Computed values

When C3 Nb3 Ta1 Ti2 (P3m1) is calculated with PET-MAD-S 1.6 (machine-learned potential) (remark: without LO-TO splitting), the top zone-centre optical mode is 610 cm^-1.
We ran r2SCAN meta-GGA on Ca1 Ga3 La2 (P4/mmm) (-2.4% uniaxial strain along [001]) and found that its average volume per atom is 25.9 Å^3/atom.
When Al2 Li2 S1 Se3 (C2) is calculated with rSCAN, the average volume per atom is 22.3 Å^3/atom.
When orthorhombic CuGeO$_{3}$ (-1% uniaxial strain along [010]) is calculated with PBEsol+SOC (remark: not the ground state), the total magnetic moment per atom is 0.20 Bohr magnetons per atom.
We ran MACE-MPA-0 (machine-learned potential) on MoPt2-type VNi$_{2}$ (remark: without LO-TO splitting) and found that its top zone-centre optical mode is 236 cm^-1.
We ran DFT (PBEsol) on Be1 Cd2 Te5 Zn2 (Imm2) and found that its conduction-band effective mass is 0.10 m₀.
We ran r2SCAN meta-GGA on S1 Se1 Si1 (I2$_{1}$2$_{1}$2$_{1}$) and found that its directionally averaged lattice thermal conductivity κ$_{L}$ at 300 K is 8.089 W/(m·K) and its κ$_{l}$,avg (300 K, no isotope scattering) is 8.401 W/(m·K).
When Ti2N (R-3m) (at 8 GPa) is calculated with DFT-LDA, the average volume per atom is 11.5 Å^3/atom. Experimentally, Ti2N (I41/amd) at ambient pressure has a volume of 12.58 Å³/atom (diffraction).
When SiGe2P3 (P-1) is calculated with HSE06+D3(BJ), the ΔE$_{f}$ is -0.04 eV atom⁻¹.
We ran DFT (PBEsol) on rhombohedral Al$_{4}$C$_{3}$ (-2% biaxial strain in the (10-10) plane) and found that its E$_{strained}$ − E$_{unstrained}$ is 10.71 meV/atom and its average in-plane normal stress (+ tensile, − compressive) is -7.643 GPa.
When Cl2 Na1 (C2/m) is calculated with DFT (PBEsol), the average volume per atom is 24.8 Å^3/atom.
When Pt2 Se7 Te1 Zr2 (P3m1) (+1% uniaxial strain along [1-100]) is calculated with HSE06+D3(BJ), the average volume per atom is 22.2 Å^3/atom.